Computed values

tetragonal Mn₂SmSi₂ (I4/mmm), ε_biax = -2% in the (001) plane | MACE-MPA-0 (machine-learned potential) | atomic volume 16 A^3/atom
tetragonal WNbO₅ (I4mm), pressurized to 8 GPa | PBE | atomic volume 18 A^3/atom
MnAs (Pnma), -1.5% biaxial strain in the (001) plane | PET-OMat-S (machine-learned potential) | atomic volume 14 A^3/atom
tetragonal Al₂Ti (I4/mmm) | WC | atomic volume 16 A^3/atom [experimental value: Al2Ti (Cmmm): volume = 16.09 Å³/atom (diffraction)]
tetragonal Fe (I4/mmm), uniaxial strain ∥ [100]: -1.6% | MEAM (force field) | atomic volume 12 A^3/atom [experimental value: unstrained Fe (Im-3m): volume = 11.64 Å³/atom (10 K, diffraction)]
tetragonal GaIn₄As₂P₃ (I-4m2) | SevenNet-0 (machine-learned potential) | atomic volume 26 A^3/atom
orthorhombic Fe₂Mo₂NbSc (Imm2) | PBEsol | atomic volume 15 A^3/atom
hexagonal Zr₂SiO₃ (P-6m2) | MACE-MPA-0 (machine-learned potential) (remark: doubtful: it relaxed to a cell whose proportions differ from the given one's by over 8%) | atomic volume 16 A^3/atom
cubic Ti₂Ni (Fm-3m) | RPBE | atomic volume 17 A^3/atom [experimental value: Ti2Ni (Fd-3m): volume = 14.94 Å³/atom (diffraction)]
monoclinic AlGaSe₃ (C2/m) | MACE-MPA-0+D3(BJ) (machine-learned potential) | atomic volume 22 A^3/atom
TaNbO5 (Pm) | PET-OMAD-S (machine-learned potential) | atomic volume 14 A^3/atom
rhombohedral Sc₅N₄P (R-3m) | PBE | atomic volume 13 A^3/atom